Within r²SCAN+SOC, Hf2CuH2 [I4/mmm] is found to have a computed band gap of 0.0 eV.
AgBTe2 [C2/m] was studied in r²SCAN, where its lowest ω_opt(Γ) (< 0 if imaginary) equals 51.35 1/cm.
CdIn2GeSb3As [Cm] was studied in r²SCAN, where its transverse sound velocity vt of the polycrystalline aggregate equals 2.061 km s⁻¹ and its elastic Debye temperature θD equals 216.2 K.
Within r²SCAN+D4, ordered InP0.875As0.125 [P3m1] is found to have a direction-averaged hole mass mh (harmonic mean) of 0.225 m₀.
TlAsS2 [R3m] was studied in DFT-LDA, where its atomic volume equals 22 Å³/atom. Experiment gives TlAsS2 (P21/c) a volume of 25.61 Å³/atom (diffraction).
Si3CO8 [P1] was studied in GGA-PBEsol (remark: doubtful), where its direction-averaged hole mass mh (harmonic mean) equals 5.598 m₀.
ScCuS2 [P-421m] was studied in GGA-PBEsol, where its E_form equals -1.3 eV/atom.
AuPbSb [F-43m] was studied in HSE, where its computed band gap equals 0.0 eV.